DFT results

Fe2P2O7 (space group C2/m)
functional: MACE-MPA-0 (machine-learned potential)
remark: doubtful: it relaxed to a cell whose proportions differ from the given one's by over 8%
volume: 11.5 Å³ per atom
expt.: Fe2P2O7 (P21/c): volume = 10.37 Å³/atom (296 K, diffraction)

In3Ga3Se4Te2 (space group Cm)
functional: r2SCAN+D3(BJ)
calculated lowest direct bandgap: 0.904 eV

Sn6AsTe3S2 (0 1 0) (space group C2/m), 19.1 Å film
functional: hybrid DFT (HSE06)
N(E) within ~0.2 eV of E_F: 0.271 states/eV per atom

ScMoC2, (11-20) film, about 8 Å thick (on the ordered crystal's own axes), with Y for the outermost Sc
functional: DFT-PBEsol
average nearest-neighbor distance: 2.017 Å
out-of-plane distance between the outermost atoms: 6.708 Å
minimum distance d_min from a substitution site to any atom in the rest of the slab: 2.381 Å